First-principles data

At the PBEsol level, Y2Ge5 [Pmmn, no. 59] shows a computed energy band gap of 0.00 eV. At the HSE06 level, the Ti2Au(001) surface [I4/mmm, no. 139] (5.6 Å film) (remark: doubtful: it includes the strain energy of another functional's geometry) shows a γ_surf of 3.22 J m-2. According to HSE06, a neutral Si vacancy (VSi) in KEuSiS4 [P2_1/m, no. 11] (28-atom cell, from the pure elements) (remark: doubtful: it includes the strain energy of another functional's geometry) has an E_form of 3.62 eV. According to PBEsol, Ir substituting for Co (IrCo) (11-fold site) in Co3Ga4 [R-3m, no. 166] (1 in 12) has a density of states N(E) averaged over approximately E_F ± 0.4 eV of 0.700 states/eV per atom. According to HSE06, the Mn2VS4(001) surface [C2/m, no. 12] (10.4 Å film) has a density of states N(E) averaged over approximately E_F ± 0.2 eV of 0.212 states/eV per atom, a spin polarization near E_F of 100 % and a highest spin moment of any atom of 4.322 μB. According to PBEsol, Ga substituting for Al (GaAl) in LaAg6Al2 [P4/mmm, no. 123] (1 in 8) has a density of states N(E) averaged over approximately E_F ± 0.4 eV of 0.440 states/eV per atom. According to r²SCAN+rVV10, the NaLi2Sb(110) surface [Fm-3m, no. 225] (7.2 Å film) has an ionization energy of 4.03 eV. According to HSEsol, TaNb6Ru7 [P-1, no. 2] has a density of states N(E) averaged over approximately E_F ± 0.4 eV of 0.263 states/eV per atom. According to PBEsol, O substituting for F (OF) in cubic perovskite CsSrF3 (1 in 21) (remark: doubtful) has a computed largest eigenvalue gap in the neighborhood of the Fermi level of 3.966 eV. At the LDA level, ordered Ba0.5Sr0.25Ca0.25S [Cmmm, no. 65] (remark: doubtful: it includes the strain energy of another functional's geometry) shows a ΔH_f of -2.18 eV per atom. According to HSEsol, neutral Pd on the Zr site (PdZr) in ZrIr2Pd [P4/mmm, no. 123] (32-atom cell) has a density of states N(E) averaged over approximately E_F ± 0.4 eV of 0.623 states/eV per atom. Experimentally, ZnTa2O6 (Pbcn) has a volume of 11.32 Å³/atom (diffraction). At the PET-OMat-S (machine-learned potential) level, ZnTa2O6 [C2/m, no. 12] shows an average volume per atom of 12.7 Å³ per atom. Experimentally, Ni (Fm-3m) has a mean surface energy of 2.28 J/m². According to PBEsol, the hcp Ni(11-20) surface (6.1 Å film) has a γ_surf of 2.67 J m-2. According to GAM, Te substituting for Br (TeBr) in HPbSeBr [C2/m, no. 12] (1 in 6) has a total spin moment per cell of 1 μB and a highest spin moment of any atom of 0.237 μB. At the r²SCAN+rVV10 level, C substituting for O (CO) in reidite (ZrSiO4) (1 in 16) shows an energy of substitution of 8.74 eV. At the HSE06+D3(BJ) level, Sr substituting for Ta (SrTa) (site 3 of 3) in TaSe2 [P-6m2, no. 187] (1 in 16) (remark: doubtful: the cells may differ in a second way, such as a distortion that only some of them made, so their differences needn't come from the stated change) shows an energy of substitution of 1.97 eV. According to r2SCAN, L12 MnPt3 [Pm-3m] (remark: doubtful) has a spin polarization near E_F of 11.29 %. At the PBEsol level, Pb substituting for Al (PbAl) in chalcopyrite AgAlSe2 (1 in 10) shows a total spin moment per cell of 0.925 μB and a highest spin moment of any atom of 0.101 μB. At the PBEsol level, Zn substituting for Cu (ZnCu) in chalcopyrite CuAlTe2 (1 in 8) shows an energy of substitution of 0.79 eV. According to PBEsol, the YRh2Ga2(100) surface [P4/nmm, no. 129] (4.2 Å film) has a γ_surf of 1.47 J m-2. According to PBEsol, LaZnGa3 [P2_1/m, no. 11] has a lattice parameter a of 5.667 Å, a length of lattice vector b of 5.959 Å, a unit-cell edge length c of 5.695 Å, a density ρ of 7.141 g/cm³, a mean nearest-neighbour distance of 2.637 Å and a conventional unit cell angle β of 91.10 °. Experimentally, undoped ZnTe (zinc blende, F-43m) has a band gap of 2.25 eV. According to HSE06, Au substituting for Zn (AuZn) in ZnTe [P6_422, no. 181] (1 in 12) has a computed largest eigenvalue gap in the neighborhood of the Fermi level of 0.976 eV and a computed energy gap between occupied and unoccupied states of 0.000 eV. According to r2SCAN, the Cs2LiCrBr6(10-10) surface [P-3m1, no. 164] (12.9 Å film) has an electron affinity χ of 3.65 eV. According to HSE06, Mo substituting for Zr (MoZr) in ZrNbRu2 [P4/mmm, no. 123] (1 in 8) has a density of states N(E) averaged over approximately E_F ± 0.4 eV of 0.344 states/eV per atom.